Calculated properties

| crystal | symmetry | system | theory | result | experiment |
|---|---|---|---|---|---|
| Al1 B7 N8 | Cm | - | PET-MAD-S 1.6+D3(BJ) (machine-learned potential) | volume 9.5 Å³/atom | - |
| Co3 Li4 Mn1 O8 | R3̄m | - | PBE | magnetic moment 0.12 μB/atom | - |
| Li1 S1 Sc1 Te1 | Pmm2 | - | revTPSS | volume 22.3 Å³/atom | - |
| Cu1 Ga1 Ni1 Pd1 | F4̄3m | - | revPBE | calculated band gap 0.00 eV | - |
| Ga2 Ge1 O7 Si1 | Cm | - | PBE0@PBE | calculated band gap 5.37 eV | - |
| Heusler LiNi₂Sn | - | (110)-plane biaxial strain: +1% | PET-OMAD-S (machine-learned potential) | volume 13.1 Å³/atom | unstrained LiNi2Sn (Fm-3m): volume = 13.25 Å³/atom (diffraction) |
| Ge1 Se4 Sn3 | Pm | (001)-plane biaxial strain: +0.5% | LDA+SOC | calculated smallest direct gap 0.865 eV | - |
| Se1 Te2 Zn3 | P3m1 | (0001)-plane biaxial strain: +2% | SevenNet-0 (machine-learned potential) | volume 28.2 Å³/atom | - |
| rock-salt AlAs | Fm-3m | - | MACE-MPA-0 (machine-learned potential) | elastic Debye temperature 362.7 K | AlAs (cubic, F-43m): Debye temperature = 417 K (300 K) |
| C1 O2 Sn2 | I4̄m2 | - | PBE0 | calculated smallest direct gap 1.907 eV | - |
| β-cristobalite SiO₂ | I4̄2d | (001)-plane biaxial strain: -0.5% | PET-OMAD-S (machine-learned potential) | energy relative to the unstrained cell 0.088 meV/atom; mean in-plane stress, positive in tension -0.184 GPa | - |
| CaC₂-I | I4/mmm | - | PBEsol | calculated band gap 1.04 eV | - |